1. CdHg2ZnS4 (I-42m), (100) surface, 5.7 Å film: HSE06 surface energy 0.69 J/m2
2. Sn5S2Se8 (C2/m), sheet, 2 layers: rev-vdW-DF2 hole mass (harmonic mean over directions) 0.347 m_e
3. Mn3Sn2 (R-3m), (10-11) surface, 17.8 Å film: PBEsol (remark: not the ground state; doubtful) density of states within about 0.2 eV of the Fermi level 0.961 states/eV per atom
4. tetragonal CaMgZn2Al (I-4m2), (100) slab, 10.5 Å thick: r2SCAN surface energy 1.00 J/m2
5. monoclinic Li10CuAgO8 (C2/m): SevenNet-l3i5+D3(BJ) (machine-learned potential) bulk modulus 80 GPa
6. tetragonal Pt5Ni4Cu (P4/mmm): LDA density of states within about 0.2 eV of the Fermi level 1.645 states/eV per atom, spin polarisation near the Fermi level -27.72 %, largest spin moment on one atom 0.562 μB
7. tetragonal Ta2Ru (I4/mmm), (001) slab, 14.5 Å thick: r2SCAN work function 4.28 eV
8. AsP5, neutral P-on-As antisite defect (P_As) in a sheet, As-rich case, periodic cell with 30 atoms: r2SCAN defect formation energy -0.22 eV
9. Ti4Co7Ge6 (Im-3m), Sc substituting for Ti, 1 in 8: PBEsol density of states within about 0.4 eV of the Fermi level 0.672 states/eV per atom
10. orthorhombic TiIn2 (Cmmm), (100) slab, 8.5 Å thick: r2SCAN mean distance to the nearest neighbour 2.936 Å, distance between the film's outermost nuclei 7.921 Å, shortest distance between two atoms 2.833 Å
11. alpha-RuP4, (010) slab, 4.7 Å thick: HSE06 mean distance to the nearest neighbour 2.210 Å, distance between the film's outermost nuclei 4.082 Å, shortest distance between two atoms 2.189 Å
12. LaPdGaN (P4/nmm), neutral La vacancy, 32-atom cell, from the pure elements: r2SCAN defect formation energy 4.37 eV
13. orthorhombic Mn3ReAu4Ga8 (Fmm2): PBEsol density 11.42 g/cm³, mean distance to the nearest neighbour 2.559 Å, lattice constant a 5.640 Å, lattice constant b 12.98 Å, lattice constant c 13.48 Å, mean distance from Mn to its 12 nearest neighbours 2.707 Å
14. CaScPt2Al (I-4m2), neutral Ca-on-Sc antisite, 45-atom cell, from the pure elements: r²SCAN+SOC (remark: doubtful: it includes the strain energy of another functional's geometry) defect formation energy 1.40 eV
15. tetragonal Ga5PSb4 (I-4), Sn-for-Ga substitution (Sn_Ga) (next to 4 Sb), 1-in-20 replacement: PBEsol+D3(BJ) (remark: doubtful: it includes the strain energy of another functional's geometry) substitution energy 0.80 eV
16. alpha-quartz GeO2 (P3_121), Pd-for-Ge substitution (Pd_Ge), 1-in-9 replacement: WC (remark: doubtful) theoretical widest gap near the Fermi level 0.631 eV; vs observed: undoped GeO2 (hexagonal, quartz type, P3121): band gap = 6.6 eV
17. tetragonal Fe2Ir3Zn (P4/mmm), (101) slab, 10.4 Å thick: HSE06 theoretical band gap 0.00 eV
18. trigonal BaSr2Ca4 (P3m1): PET-MAD-S 1.6 (machine-learned potential) volume 49.5 Å³/atom
19. Ca4IrO6 (R-3c), Ag substituting for Ir, 1 in 4: r2SCAN (remark: doubtful) net spin moment of the cell 6 μB
20. 2H-MoTe2, La-for-Mo substitution (La_Mo), 1-in-8 replacement: HSE06 (remark: doubtful: a hybrid seldom loses a moment, so this one has probably kept a false state from its start) theoretical widest gap near the Fermi level 0.415 eV, theoretical gap between filled and empty levels 0.000 eV, net spin moment of the cell 0.000 μB, largest spin moment on one atom 0.000 μB; vs observed: undoped MoTe2 (2H, P63/mmc): band gap = 0.88 eV (300 K, infrared measurement at ambient conditions)
21. tetragonal AlBSb2 (I-42d): LAK hole mass (harmonic mean over directions) 0.333 m_e
22. orthorhombic CoAsS (Pmn2_1), O-for-S substitution (O_S), 1-in-8 replacement: r2SCAN density of states within about 0.4 eV of the Fermi level 0.076 states/eV per atom
23. cubic ZrBi (P2_13), neutral Bi-on-Zr antisite defect (Bi_Zr), 32-atom supercell: r2SCAN density of states within about 0.4 eV of the Fermi level 0.481 states/eV per atom
24. monoclinic Cs2MnCl4 (C2/m), Au-for-Mn substitution (Au_Mn), 1-in-4 replacement: DD-RSH-CAM theoretical widest gap near the Fermi level 3.254 eV, net spin moment of the cell 4 μB, largest spin moment on one atom 4.668 μB